DFT results

Crystal, Space group, System, Method, Remark, Result, experiment
AlGa3B3N7, R3m, pressurized to 12 GPa, PET-OMAD-S (machine-learned potential), -, average lattice thermal conductivity at 300 K 32.73 W m-1 K-1; phonon thermal conductivity perpendicular to the c-axis at 300 K 31.14 W m-1 K-1; c-axis lattice thermal conductivity at 300 K 35.93 W m-1 K-1; directionally averaged lattice thermal conductivity at 300 K without isotope scattering 33.75 W m-1 K-1, -
CdB, R-3m, -, rev-vdW-DF2, doubtful: it relaxed to a cell whose proportions differ from the given one's by over 8%, calculated energy gap 0.00 eV, -
PdLaSi, P-6m2, +2.4% strain applied along the [1-100] axis, HISS+SOC, -, calculated energy gap 0.00 eV, -
zinc sulfide (ZnS), P63mc, pressurized to 10 GPa, DFT (PBEsol), without LO-TO splitting, highest phonon wavenumber at q = 0 (without LO–TO splitting) 387 1/cm, ZnS (F-43m) at ambient pressure: highest zone-centre phonon = 276.9 cm⁻¹ (inelastic neutron scattering at room temperature)
SnGeTe2, Pm, -, M06-SX, -, density of states within about 0.4 eV of the Fermi energy 0.073 states/eV per atom, -
Ti3S, Cmcm, -, DFT-LDA, -, volume per atom 14.2 A^3/atom, -
TlKRb2I4, P2/m, -, DD-r²SCANH, -, calculated energy gap 5.57 eV, -
KSeO2Br, P21/m, -, DFT (PBEsol), -, density 3.183 g/cm³; mean nearest-neighbour distance 2.112 angstrom; cell length a 5.248 angstrom; b lattice parameter 5.711 angstrom; unit-cell parameter c 8.007 angstrom; angle β between the conventional lattice vectors a and c 90.31 deg, -
Ca2Au3, P-3m1, on the lattice of Ca2Cu3, HISS, -, calculated energy gap 0.00 eV, -
CrHf2N, R-3m, -, DFT (PBEsol), -, density of states within about 0.2 eV of the Fermi energy 0.745 states/eV per atom; average band velocity magnitude at EF 2.923 10⁵ m/s; spin polarization near the Fermi level -35.28 %; shear modulus (VRH average) 82.76 GPa; polycrystalline Young's modulus (Hill) 212.3 GPa; second-order elastic constant C11 348.7 GPa, -
BiZrTi, I4/mmm, -, optB86b-vdW, -, density of states within about 0.4 eV of the Fermi energy 1.146 states/eV per atom, -
RhCu, P4/nmm, -, MS0, -, density of states within about 0.2 eV of the Fermi energy 0.811 states/eV per atom; average band velocity magnitude at EF 3.299 10⁵ m/s, -
TiSi2C3, Pmm2, -, DFT (PBEsol), doubtful, CBM effective mass 0.57 m₀, -
NbTl2RbSe4, I-42m, -, r²SCAN+rVV10, -, mh* (harmonic average over directions) 0.538 m₀, -
CuBr3, R-3m, -, vdW-DF3-opt2, -, volume per atom 25.8 A^3/atom, -
Hf2N2Se, Immm, -, HSE06 hybrid DFT, -, formation energy per atom -1.84 eV/atom, -
W3VCN, Imm2, -, MACE-MPA-0 (machine-learned potential), -, volume per atom 12.1 A^3/atom, -
SnTi4C2Se, P-6m2, in the unit cell of Zr4SnC2Se, DFT (PBEsol), -, density of states within about 0.2 eV of the Fermi energy 0.543 states/eV per atom, -
HgZnS2, Pna21, +2% biaxial strain in the (001) plane, DFT (PBEsol), without LO-TO splitting, highest phonon wavenumber at q = 0 (without LO–TO splitting) 314 1/cm, -
Al2CuTi, R3m, -, PET-OMat-S (machine-learned potential), without LO-TO splitting, highest phonon wavenumber at q = 0 (without LO–TO splitting) 326 1/cm, -
Ti4Nb3MoN4, I4mm, -, r2SCAN meta-GGA, -, density of states within about 0.4 eV of the Fermi energy 0.519 states/eV per atom; highest Gamma-point phonon wavenumber of the calculated cell 659.6 1/cm, -
MnTi4Hf, C2/m, -2.4% biaxial strain parallel to (001), DFT (PBEsol), without LO-TO splitting, highest phonon wavenumber at q = 0 (without LO–TO splitting) 300 1/cm, -
Ag2GeCdCl6, R3, -, G0W0+BSE, -, lowest direct exciton binding energy 0.511 eV; lowest bright exciton energy 3.856 eV; n_BSE(589 nm) 2.131, -
RbTlSe, R3m, -, DFT-LDA, doubtful: it includes the strain energy of another functional's geometry, formation energy per atom -0.68 eV/atom, -
Al2Co3B2, Cmmm, -, OFR2, -, density of states within about 0.2 eV of the Fermi energy 0.642 states/eV per atom, -
ZnV3, Pm-3n, in the unit cell of V3Au, DFT (PBEsol), -, mean nearest-neighbour distance 2.475 angstrom; mean Zn-site bond distance (CN = 12) 2.688 angstrom, -
AuSiAs, R3m, +3% axial strain along [11-20] at fixed cross-section, r2SCAN meta-GGA, -, lowest ω_opt(Γ) (< 0 if imaginary) 85.77 1/cm; mean high-frequency relative permittivity 10.94; direction-averaged n(0) 3.307, -
MgCdSi2P4, I-4, -1.2% biaxial strain in the (001) plane, HISS, -, volume per atom 20.6 A^3/atom, -
ZnCdMg2Te4, P-4m2, pressurized to 1.5 GPa, DFT-LDA, -, "calculated direct gap Eg,dir 1.549 eV", -
Zn2HgMgSe4, P3m1, -, r2SCAN meta-GGA, -, formation energy per atom -0.83 eV/atom, -
NiAs-type scandium monotelluride, -, +1% strain applied along the [1-100] axis, v2-sregTM, doubtful, average band velocity magnitude at EF 2.847 10⁵ m/s, -
Cs4AuCuAs2, C2/m, -, PBEsol+D3, -, calculated energy gap 0.89 eV, -